CsCoS2 (Cmcm) by r2SCAN => formation energy -0.79 eV/atom
orthorhombic Sc2NbVC4 (No. 59) by r2SCAN => formation energy -0.65 eV/atom
Ca3GdBi3 (P213) by r2SCAN => computed least direct gap 0.72 eV
tetragonal LuCuAs2 (No. 129) by r2SCAN => shear modulus 48 GPa, Young's modulus 125 GPa
cubic Rb3CeF6 (No. 225) by r2SCAN => density 3.59 g/cm³, energy above competing phases 97 meV/atom, cohesive energy 4.57 eV/atom
cubic Mn2OsSi (No. 216) by r2SCAN => volume 12.2 Å³/atom
monoclinic Li2Ga2Te3 (No. 12) by r²SCAN+D4 => density 4.81 g/cm³, energy above competing phases 60 meV/atom
tetragonal MgPb5 (No. 124) by r2SCAN => density 9.73 g/cm³, energy above competing phases 68 meV/atom, cohesive energy 2.61 eV/atom, states at Fermi level 0.57 per eV per atom
orthorhombic AlOF (No. 59) by r²SCAN+D4 => net magnetic moment 0.00 μB/atom
orthorhombic RaAg2SnTe4 (No. 40) by HSE06 => computed band gap 1.43 eV
tetragonal RbCuI4 (No. 84) by HSE06 => computed band gap 1.80 eV
Ga2HfO4 (P2/m) by r2SCAN => computed least direct gap 3.07 eV
tetragonal VNi4Be (No. 129) by r2SCAN => shear modulus 116 GPa, Young's modulus 297 GPa
NaCrH4 (Cm) by r2SCAN => volume 10.2 Å³/atom
tetragonal CuTiCl2F4 (No. 119) by r²SCAN+U => formation energy -2.42 eV/atom
TmFe2O4 (R-3m) by r2SCAN => volume 12.0 Å³/atom
YCoB4 (Cmmm) by r2SCAN => shear modulus 174 GPa, Young's modulus 401 GPa
Ag2HgGeTe4 (I-4) by r2SCAN => net magnetic moment 0.00 μB/atom
orthorhombic Cs2CuAuO2 (No. 44) by r2SCAN => volume 25.8 Å³/atom
monoclinic Lu3ScTe6 (No. 12) by HSE06 => computed least direct gap 1.95 eV
Nb2CoB2H (P4/mbm) by r2SCAN => shear modulus 164 GPa, Young's modulus 407 GPa
tetragonal KBe4As3 (No. 123) by r²SCAN+rVV10 => volume 17.1 Å³/atom
rhombohedral Tl2Hg3S4 (No. 160) by PBEsol => density 7.92 g/cm³
RbAu (Fm-3m) by HSEsol => volume 42.0 Å³/atom; vs experimental value: RbAu (Pm-3m): volume 34.41 Å³/atom (293 K, diffraction)